Calculated properties

Experimentally, InN (P63mc) has a volume of 15.39 Å³/atom (diffraction). B1 indium nitride was studied in SevenNet-l3i5 (machine-learned potential), where its mean atomic volume equals 13.1 Å^3/atom.